Calculated properties

MACE-MPA-0+D3(BJ) (machine-learned potential) run on In4NPAs2 [I-4] finished: lowest optical phonon at the zone centre (negative if imaginary) = 57.78 cm⁻¹
MEAM (force field) run on Ti [P6/mmm, No. 191], biaxial ε∥ = +2%, (10-10) plane finished: lowest optical phonon at the zone centre (negative if imaginary) = 90.67 cm⁻¹
GW (G₀W₀@PBE) run on LaLuO3 [P3m1, No. 156] (remark: doubtful) finished: computed band gap = 4.68 eV; vs experimental value: LaLuO3 (Pnma): optical gap 5.6 eV (at an unstated temperature, on a single crystal)
PBE run on HLuO2 [Pmn21] finished: elastic Debye temperature = 421.9 K